compound & symmetry & case & method & volume [Å^3/atom] & experiment \\
\hline
AlBNSb & Cm & -2.25% uniaxial strain along [010] & DFT-r2SCAN & 16 & - \\
GeSi2O6 & C2 & -4.5% biaxial strain in the (001) plane & DFT-PBEsol & 12 & - \\
ZnSnSeTe & P-6m2 & - & rev-vdW-DF2 & 34 & - \\
HfSi3C2Ge2 & P3m1 & at 4 GPa & DFT-PBE & 15 & - \\
lead zirconium tin oxide Pb2ZrSnO6 & R3m & - & PET-OMAD-S (machine-learned potential) & 14 & - \\
Ir-Pd compound Ir2Pd & I4/mmm & -1.5% uniaxial strain along [001] & DFT-PBE & 15 & - \\
shandite-type Ni3Sn2S2 & R-3m & - & vdW-DF2 & 20 & volume = 16.25 Å³/atom (diffraction) \\
HfTiSnSiO8 & I-4m2 & at 4 GPa & DFT-PBEsol & 11 & - \\